| compound | space group | system | observed | functional | remark | result |
|---|---|---|---|---|---|---|
| fluorite-type germanium(IV) oxide | - | - | GeO2 (rutile, P42/mnm): band gap 4.6 eV (single crystal, spectroscopic ellipsometry) | HSE06 hybrid DFT | - | calculated smallest direct gap 3.188 eV |
| C₄H₅BrClN₃ | P1̄ | - | - | rev-vdW-DF2 | doubtful | hole mass (harmonic mean over directions) 1.891 m_e |
| PbGe₂SeTe₂ | I4/mmm | - | - | r2SCAN+rVV10 | doubtful: it includes the strain energy of another functional's geometry | energy of formation -0.21 eV/atom |
| TiMoIr₄Ag₂ | P4̄m2 | - | - | r2SCAN meta-GGA | - | density 15.63 g/cm³; mean distance to the nearest neighbour 2.721 Å; lattice constant a 3.846 Å; lattice constant c 8.103 Å; mean distance from the Ir site to its 12 nearest neighbours 2.769 Å |
| HfIr | P4/mmm | in the NbIr lattice | - | DFT (PBEsol) | - | elastic Debye temperature 246.2 K |
| MnFePtNi5 | Amm2 | +1% uniaxial strain along [100] | - | DFT (PBEsol) | - | lattice constant a 3.597 Å; lattice constant b 7.134 Å; lattice constant c 7.135 Å; density 10.87 g/cm³; mean distance to the nearest neighbour 2.463 Å; shortest distance from Pt to its first shell of neighbours 2.507 Å |
| CsK2Cr3Te6 | C2/m | spins alternating (001) planes | - | r2SCAN meta-GGA | - | net moment 0.00 μB/atom |
| TaWV₂C₄ | C2/m | - | - | HSE03 | - | density of states within about 0.2 eV of the Fermi level 0.325 states/eV per atom |